Calculated properties

According to PBEsol, Sn2ZrHf3 in P-4m2, No. 115 has a volume of 21.8 Å³ per atom.
At the HISS level, Ni2Pt3 in C2/m, No. 12 (remark: doubtful) shows a volume of 14.1 Å³ per atom.
At the PBEsol level, WTiO5 in Amm2, No. 38 shows a volume of 12.9 Å³ per atom.
At the r2SCAN level, GaAlSSe2 in Cc (-1.5% biaxial strain in the (001) plane) shows a volume of 23.6 Å³ per atom.
At the PET-OMat-S (machine-learned potential) level, In4GaAsSb4 in Imm2 shows a volume of 33.8 Å³ per atom.
According to MACE-MPA-0 (machine-learned potential), WNb4 in I4/m, No. 87 (+1.5% biaxial strain in the (001) plane) has a volume of 17.9 Å³ per atom.
In the lab, unstrained LiNbO2 (P63/mmc) shows a volume of 9.66 Å³/atom (diffraction). According to SOGGA, LiNbO2 in P63/mmc (+2% biaxial strain in the (10-10) plane) has a volume of 9.6 Å³ per atom.
In experiments on SnO2 (P42/mnm), the volume is 11.91 Å³/atom (diffraction). At the SevenNet-0 (machine-learned potential) level, SnO2 (stannic oxide) in Pnma, No. 62 shows a volume of 12.2 Å³ per atom.
According to BLYP+D3(BJ), ZnHgCdMg2S5 in Cm, No. 8 has a volume of 22.8 Å³ per atom.
At the r²SCAN+SOC level, SnRh5 in Cmmm, No. 65 shows a volume of 14.6 Å³ per atom.
In experiments on CdS (F-43m), the volume is 24.81 Å³/atom (diffraction). At the PBEsol level, hawleyite (cadmium(II) sulfide) shows a volume of 24.7 Å³ per atom.
At the vdW-DF3-opt1 level, GeSi3 in R3m, No. 160 (+0.8% biaxial strain in the (0001) plane) shows a volume of 21.0 Å³ per atom.
According to r2SCAN, K4H2ClBr in P2/m, No. 10 (at 6 GPa) has a volume of 22.2 Å³ per atom.
According to vdW-DF2, VSc3O4Br4 in Fmm2, No. 42 has a volume of 21.2 Å³ per atom.
According to vdW-DF-cx, L21 AlZnCu2 has a volume of 12.6 Å³ per atom.
According to vdW-DF3-opt1, PtCaAs2O8 in C2/m, No. 12 (-1% biaxial strain in the (001) plane) has a volume of 12.8 Å³ per atom.